PBEsol run on Ba2MgS2Br2 (I4/mmm, no. 139), +1% biaxial strain parallel to (100) finished: calculated bandgap = 2.42 eV
PBEsol+DMFT run on BaNi2P2 (I4/mmm), +3.6% biaxial strain in the (001) plane finished: calculated bandgap = 0.00 eV [expt.: unstrained BaNi2P2 (I4/mmm): band gap 0 eV (a metal, no gap)]
HSE03 run on KICl2 (R-3m, no. 166), in the RbICl2 lattice finished: calculated bandgap = 3.07 eV
CAM-B3LYP run on MnBeZn2O4 (I-42m, no. 121), uniaxially strained by -1.6% along [110] finished: calculated bandgap = 5.50 eV